First-principles data

At the PET-OMat-S+D3(BJ) (machine-learned potential) level, rock-salt sodium fluoride in Fm-3m (uniaxial strain ∥ [110]: -1%) shows a total energy per atom referenced to zero strain of 0.305 meV per atom and a uniaxial stress σ (positive in tension) of -0.786 GPa. According to PET-OMAD-S (machine-learned potential), tetragonal palladous oxide (external pressure of 15 GPa) has an average volume per atom of 11.3 Å^3/atom. As measured, PdO (P42/mmc) at ambient pressure has a volume of 12.23 Å³/atom (diffraction). At the PBEsol level, ordered Al$_{0.5}$Ga$_{0.5}$N in R-3m shows a conduction-band effective mass of 0.32 mₑ. According to r2SCAN, NaNCO in R3m (-1% biaxial strain parallel to (0001)) has a m$_{h}$* (harmonic average over directions) of 2.276 mₑ, a total energy per atom referenced to zero strain of 0.577 meV per atom and a mean biaxial stress (tension positive) of -0.467 GPa. According to PET-OMAD-S (machine-learned potential), dilithium oxide (Li$_{2}$O) in Fm-3m (-1% biaxial strain parallel to (001)) has an average volume per atom of 7.9 Å^3/atom. When unstrained Li2O (Fm-3m) is measured, the volume is 8.23 Å³/atom (diffraction). At the PBE level, AlB2-type zirconium boride (uniaxial strain ∥ [11-20]: +1.6%) shows an average volume per atom of 10.4 Å^3/atom. In the lab, unstrained ZrB2 (P6/mmm) shows a volume of 10.18 Å³/atom (diffraction). According to PBE+D3(BJ), hexagonal InGaO$_{3}$ in P6$_{3}$/mmc (uniaxial strain ∥ [0001]: +1.6%) has a total energy per atom referenced to zero strain of 1.800 meV per atom and a uniaxial stress σ (positive in tension) of 3.034 GPa. At the optB88-vdW level, InBPSb in R3m (+3% biaxial strain in the (0001) plane) shows an average volume per atom of 24.1 Å^3/atom.